Computed values

compound & symmetry & case & method & remark & total magnetic moment per atom [μB/atom] & measured \\
\hline
F6InPV & No. 143 & - & PBEsol & - & 0.33 & - \\
Al3Hf2MnTi & No. 183 & - & PBEsol+SOC & doubtful & 0.25 & - \\
Ga2NiRh3 & No. 164 & applied [0001]–[11-20] shear of +1.5% & HSE06 & - & 0.31 & - \\
ordered Mo0.5W0.5Co3 & No. 65 & - & PBEsol+SOC & - & 0.40 & - \\
orthorhombic copper germanate & - & ε_biax = +0.5% in the (001) plane & HSE06+D3(BJ) & not the ground state & 0.20 & - \\
ErPtBi & F-43m & on the lattice of ErPtSb & rVV10+U & - & 1.00 & - \\
CCo6In2N & No. 225 & - & AM05 & - & 0.41 & - \\
CuNi7 & No. 225 & - & OFR2 & - & 0.49 & - \\
AuCuMnPt & No. 47 & at the lattice parameters of MnIrPtAu & HSEsol & - & 0.00 & - \\
Mn3GaC & Pm-3m & - & LDA & - & 1.13 & saturation moment per atom = 0.6622 μB (powder, in a saturating field, 4.2 K, high-field magnetisation) \\
MnO3Sr2 & No. 71 & - & HSEsol & - & 0.53 & - \\
Ir2NiPt2 & No. 166 & - & PBEsol & - & 0.10 & - \\
Co4Ga3Ge & No. 123 & - & HSE06 & - & 0.42 & - \\
nickel perrhenate & No. 164 & ε_biax = +1% in the (0001) plane & HSE06 & - & 0.18 & - \\
L10 IrMn & - & applied [110]–[001] shear of +3.6% & PBEsol & - & 0.00 & - \\
Fe4MgV & No. 216 & - & SCAN & doubtful & 1.17 & - \\